Simulation summary

| Compound | Symmetry | Case | Method | Remark | Result | experiment |
|---|---|---|---|---|---|---|
| Bi2VSbO8 | #13 | 2 + 2 superlattice | PBEsol | - | theoretical band-gap energy 2.0 eV | - |
| MoNi | #51 | - | PBEsol | - | electronic density of states near the Fermi level (within about 0.4 eV) 0.855 states/eV per atom; maximum phonon frequency at Γ (simulation cell) 258.5 cm-1 | - |
| Ba2Sr2Pt2AuZn | #156 | 4 + 4 superlattice | PBEsol | doubtful: differences from other cells or methods may come from unequal k-meshes, smearings or other settings | electronic density of states near the Fermi level (within about 0.4 eV) 0.699 states/eV per atom | - |
| Fe2Pt2NiAuCu2 | P-4m2 | 1 + 1 superlattice | PBEsol | - | electronic density of states near the Fermi level (within about 0.4 eV) 0.650 states/eV per atom; DOS spin polarization near E_F -56.75 %; highest spin magnetic moment among all atomic sites 3.025 Bohr magnetons | - |
| BeCu2SiSe2S2 | #38 | 1 + 1 superlattice | PET-MAD-S 1.6 (machine-learned potential) | - | bulk modulus 74 GPa | - |
| TiFeIrAl | #216 | - | rMS-RPBEl | - | volume per atom 13 Å³/atom | - |
| LiNaTaNbSe6 | #38 | 2 + 2 superlattice | r²SCAN | - | ρ_calc 3.744 g cm⁻³; average distance from each atom to its closest neighbor 2.465 Å; unit cell dimension a 16.14 Å; b-axis lattice constant 7.412 Å; lattice constant c 11.53 Å; mean bond length at the Ta site for 4-fold coordination 2.410 Å | - |
| Zr2C | #164 | - | HSEsol | - | electronic density of states near the Fermi level (within about 0.4 eV) 0.522 states/eV per atom | - |
| AgLaPt2Al2 | #164 | - | r²SCAN | - | heat of formation -1.0 eV per atom | - |
| Y2SnGe | #38 | 1 + 1 superlattice | r²SCAN | - | volume per atom 25 Å³/atom | - |
| HfRhPdAg | Pmmm | - | PET-OMAD-S (machine-learned potential) | - | heat of formation -0.6 eV per atom | - |
| NbVC2 | #123 | 1 + 1 superlattice | RPA@r²SCAN | - | heat of formation -0.5 eV per atom | - |
| LuKF4 | #123 | - | LDA | - | heat of formation -3.9 eV per atom | - |
| Li2RuIrNi2Ga2 | #115 | 2 + 2 superlattice | SevenNet-l3i5 (machine-learned potential) | - | volume per atom 13 Å³/atom | - |
| WPt2Pd2 | #12 | - | MACE-MPA-0 (machine-learned potential) | - | bulk modulus 259 GPa | - |
| Sr2CoGe | R3m | - | optB88-vdW | - | electronic density of states near the Fermi level (within about 0.4 eV) 1.052 states/eV per atom | - |
| Sc3InSe6 | #146 | - | PET-OMat-S (machine-learned potential) | - | volume per atom 25 Å³/atom | - |
| La2Ir3NiAs2P2 | #115 | 1 + 1 superlattice | r²SCAN | - | volume per atom 18 Å³/atom | - |
| LaCoInGaBi | #47 | 1 + 1 superlattice | LDA | - | electronic density of states near the Fermi level (within about 0.4 eV) 0.583 states/eV per atom | - |
| SnGeS4 | #82 | 1 + 1 superlattice | PBEsol | - | theoretical band-gap energy 2.0 eV | - |
| BaSrCaMg | #25 | 3 + 3 superlattice | r²SCAN | - | volume per atom 46 Å³/atom | - |
| LaAmI6 | #174 | 1 + 1 superlattice | PBEsol | doubtful | electronic density of states near the Fermi level (within about 0.4 eV) 0.984 states/eV per atom; DOS spin polarization near E_F 82.18 % | - |
| ZrTiPt2Si4 | #12 | 2 + 2 superlattice | LDA | - | theoretical band-gap energy 0.0 eV | - |
| NaSrZnBi | F-43m | - | WC | - | volume per atom 29 Å³/atom | - |
| Hf3Zr3FeSe2 | #157 | 2 + 2 superlattice | MACE-MPA-0 (machine-learned potential) | - | volume per atom 19 Å³/atom | - |
| Au3GaTe4 | I-42m | - | PET-OMat-S (machine-learned potential) | - | heat of formation -0.2 eV per atom | - |
| Sr3Ca3Zn2 | #51 | 2 + 2 superlattice | BEEF-vdW | doubtful: it includes the strain energy of another functional's geometry | heat of formation -0.1 eV per atom | - |
| HfZrO4 | #6 | 1 + 1 superlattice | PBEsol | doubtful | hole effective mass (harmonic mean over directions) 3.075 m0 | - |
| ScZrN2 | P4/mmm | - | PBEsol | - | volume per atom 11 Å³/atom | - |
| MgCdAt4 | #82 | 3 + 3 superlattice | r²SCAN | - | volume per atom 46 Å³/atom | - |
| A15 V3Al | - | - | AM05 | - | electronic density of states near the Fermi level (within about 0.4 eV) 1.489 states/eV per atom | - |
| AlB2-type ZrB2 | #191 | - | PBEsol | - | electronic density of states near the Fermi level (within about 0.4 eV) 0.103 states/eV per atom; arithmetic mean of the Voigt and Reuss shear moduli 243.0 GPa; polycrystalline Young's modulus (Hill) 551.0 GPa; elastic modulus C11 586.3 GPa; elastic modulus C12 57.85 GPa; elastic modulus C13 129.3 GPa | shear modulus = 231.7 GPa (single crystal, 300 K, rectangular parallelepiped resonance), Young's modulus = 524 GPa (ceramic, 298 K, extrapolated to zero porosity), C11 = 568 GPa (hexagonal), C12 = 56.9 GPa (single crystal, 300 K), C13 = 120.5 GPa (single crystal, 300 K) |